- WMoIrAg (Pmma): r²SCAN+SOC calculated band gap 0.00 eV
- FeBi2F8 (C2/m): HISS calculated band gap 4.33 eV
- AgCu5 (Amm2), (010) surface, 7.9 Å slab: r²SCAN+D3(BJ) calculated band gap 0.00 eV
- orthorhombic perovskite SrSnO3 (Pnma), (001) surface, 8.6 Å slab: HSE12s calculated band gap 3.16 eV [observed: bulk SrSnO3 (Pnma): band gap = 4.16 eV]
- Ir2NiGe4 (C2/m), (110) surface, 10.1 Å slab: BEEF-vdW calculated band gap 0.00 eV
- RuPS (P21/c): HISS+SOC calculated band gap 1.61 eV
- TiNbGe (P-62m), (10-10) surface, 11.9 Å film: hybrid DFT (HSE06) calculated band gap 0.00 eV
- ordered Na0.8Li0.2I (Immm), (100) surface, 8.9 Å slab: DFT (r2SCAN) calculated band gap 4.05 eV
- Ge2Si (P-3m1): hybrid DFT (HSE06) calculated band gap 0.94 eV
- Pd3AuIn (Cmcm), (100) surface, 9.2 Å slab: hybrid DFT (HSE06) calculated band gap 0.00 eV
- Mg2Pd2Ga3, (001)-cut slab, film thickness ~12 Å, plane indexed on the ordered lattice, In replacing the outermost Ga atoms: hybrid DFT (HSE06) calculated band gap 0.00 eV
- MnCuGa, (11-20)-cut slab, ca. 8 Å thick: DFT (PBEsol) calculated band gap 0.00 eV
- ordered Sb2S0.5Te2.5 (Cm), 2D sheet, 3-layer: rVV10 (remark: doubtful: the gap is so narrow that the bands may be crossed or inverted) calculated band gap 0.10 eV
- La3AuZn2 (P4/mmm), (110) surface, 7.9 Å slab: HISS calculated band gap 0.00 eV
- scheelite-type CaMoO4 (I41/a), (101) surface, 14.2 Å slab: vdW-DF2 calculated band gap 3.74 eV [observed: bulk CaMoO4 (I41/a): band gap = 4.76 eV (single crystal, optical absorption edge)]
- Cd4LaLi (Pmma): DFT (PBEsol) calculated band gap 0.00 eV
- MgPtO3 (R3c), (11-20) surface, 10.3 Å film: DFT (r2SCAN) calculated band gap 0.23 eV
- Ca4AgAu3Pb8 (I-42m): DFT (LDA) calculated band gap 0.00 eV
- LaPdCd (P-62m), (10-10) surface, 6.6 Å slab: hybrid DFT (HSE06) calculated band gap 0.00 eV
- RuCo4Ni (Amm2): DFT (LDA) calculated band gap 0.00 eV
- Pb2SnSTeSe (Cm): HSE03 calculated band gap 0.31 eV
- wurtzite-stannite Cu2HgGeS4: WC calculated band gap 0.22 eV [observed: band gap = 1.6 eV (high-temperature orthorhombic)]
- MgHgTe2 (Pmn21): DD-RSH-CAM calculated band gap 1.46 eV
- ordered Zr0.5Ti0.5O2 (P-421m), (100) surface, 7.1 Å slab: GW (G0W0@r²SCAN) calculated band gap 5.14 eV [observed: bulk Zr0.5Ti0.5O2 (alloy, Pbcn): band gap = 3.65 eV (diffuse reflectance at room temperature)]